We ran r2SCAN+D3(BJ) on RaMgPH [P3m1, no. 156] (-1% (0001) biaxial strain) (remark: without LO-TO splitting) and found that its highest optical phonon frequency at Γ is 1053 cm^-1.

We ran GGA-PBEsol on L21 CrCo2Al ((001) in-plane biaxial strain of +2%, no out-of-plane cell relaxation) (remark: without LO-TO splitting) and found that its highest optical phonon frequency at Γ is 343 cm^-1.

When MgPb2Sn2Te5 [Imm2] is calculated with GGA-PBEsol (remark: without LO-TO splitting), the highest optical phonon frequency at Γ is 184 cm^-1.

We ran PET-OMat-S+D3(BJ) (machine-learned potential) on In4Se5S [Cm] (+2.4% uniaxial strain along [010]) (remark: without LO-TO splitting) and found that its highest optical phonon frequency at Γ is 278 cm^-1.

When CaGaH5 [P21, no. 4] (+3% (001) biaxial strain) is calculated with HSE (remark: without LO-TO splitting), the highest optical phonon frequency at Γ is 1942 cm^-1.

When Ba2ZrSnO6 [Fm-3m] is calculated with r²SCAN (remark: without LO-TO splitting), the highest optical phonon frequency at Γ is 776 cm^-1.

We ran r²SCAN on Rb2CaMgF6 [Fm-3m, no. 225] (remark: without LO-TO splitting) and found that its highest optical phonon frequency at Γ is 479 cm^-1.

We ran HSE on NbRuRhAl [I-4m2] (on the lattice of NbRuNiAl) (remark: without LO-TO splitting) and found that its highest optical phonon frequency at Γ is 362 cm^-1.

We ran PET-OMat-S (machine-learned potential) on B1 ZnO (+1% uniaxial deformation along [001], cell otherwise fixed) (remark: without LO-TO splitting) and found that its highest optical phonon frequency at Γ is 215 cm^-1. Experimentally, ZnO (P63mc) has a highest zone-centre phonon of 552 cm⁻¹ (the silent B1 mode, at 10 K, by inelastic neutron scattering, on a single crystal).

When Rb2AuBr3Cl [Amm2] is calculated with r²SCAN (remark: without LO-TO splitting), the highest optical phonon frequency at Γ is 232 cm^-1.

When TiSi2Se6 [P-31m, no. 162] is calculated with GGA-PBEsol (remark: without LO-TO splitting), the highest optical phonon frequency at Γ is 341 cm^-1.

When B2 AuMg [Pm-3m] (+2.25% biaxial strain in the (001) plane) is calculated with AM05+SOC (remark: without LO-TO splitting), the highest optical phonon frequency at Γ is 207 cm^-1.